With DFT (r2SCAN), we obtain for Mg<sub>3</sub>Cu<sub>8</sub>Sn in R3m a K<sub>0</sub> of 110 GPa.

Calculations on FeF3 in Pm-3m with r2SCAN+U yield a K<sub>0</sub> of 115 GPa. Experiment gives FeF3 (R-3c) a bulk modulus of 12 GPa (powder, high-pressure energy-dispersive X-ray diffraction).

With DFT (r2SCAN), we obtain for SrP<sub>8</sub>N<sub>14</sub> in Cmcm a K<sub>0</sub> of 134 GPa.

Calculations on ScFeAl<sub>4</sub> in Pmma with DFT (r2SCAN) yield a K<sub>0</sub> of 98 GPa.

With DFT (r2SCAN), we obtain for Ba3Sc2TaO9 in P-3m1 a K<sub>0</sub> of 148 GPa.

With DFT (r2SCAN), we obtain for Sr3Ag4Al2 in C2/m a K<sub>0</sub> of 41 GPa.

Calculations on C10H20Cl2CuN4O10 in P-1 with r2SCAN+rVV10 yield a K<sub>0</sub> of 20 GPa.

With DFT (r2SCAN), we obtain for K3HoSi2O7 in P63/mcm a K<sub>0</sub> of 98 GPa.

Calculations on Sc<sub>3</sub>C<sub>2</sub> in R-3c with DFT (r2SCAN) yield a K<sub>0</sub> of 131 GPa.

Calculations on Sn<sub>2</sub>P in Cmcm with DFT (r2SCAN) yield a K<sub>0</sub> of 57 GPa.

With DFT (r2SCAN), we obtain for MoMnP2 in P63/mmc a K<sub>0</sub> of 148 GPa.

Calculations on Ti2Nb2Mo3 in C2/m with DFT (r2SCAN) yield a K<sub>0</sub> of 190 GPa.